Simulation summary

PET-OMat-S (machine-learned potential) gives AlPS4 [I-4, no. 82] (+1% biaxial strain parallel to (001)) a mean atomic volume of 23.9 A^3/atom. In experiments on unstrained AlPS4 (P222), the volume is 23.99 Å³/atom (diffraction).

DFT-PBEsol predicts that WN2 [P-6m2, no. 187] (-1.2% biaxial strain parallel to (10-10)) has an E_strained − E_unstrained of 7.771 meV atom⁻¹ and a half-trace of the in-plane stress tensor (compression negative) of -11.20 GPa.

DFT-PBEsol gives B3N2P [C222, no. 21] (at 6 GPa) a calculated minimum direct energy gap of 1.139 eV.

DFT-PBEsol predicts that NiCo3 [Pmmm, no. 47] (remark: without LO-TO splitting) has a highest optical phonon frequency at Γ of 273 cm^-1.

DFT (LDA) predicts that GeHfO3 [R3m, no. 160] has an E_f of -2.77 eV/atom.

DFT-PBEsol predicts that C40 NbSi2 [P6422] has an ab-plane electron-phonon resistivity at 300 K of 41.38 μΩ·cm, a phonon contribution to the c-axis resistivity at 300 K of 22.41 μΩ·cm, a total EPC strength λ of 0.354 and an average distance an electron travels between collisions at 300 K of 7.352 nm. In the lab, it shows a resistivity of 39.2 μΩ cm (CrSi2 type, single crystal, in the basal plane, 298 K) and a resistivity of 22.01 μΩ cm (single crystal, along c, 293 K).

DFT-PBEsol predicts that CrCo2In [Fm-3m, no. 225] (in the TiCo2In lattice) has a min. optical phonon freq. at Γ (imag. as negative) of 176.7 cm^-1.

hybrid DFT (HSE06) gives Mg3Y2La [P4/mmm, no. 123] an E_f of -0.14 eV/atom.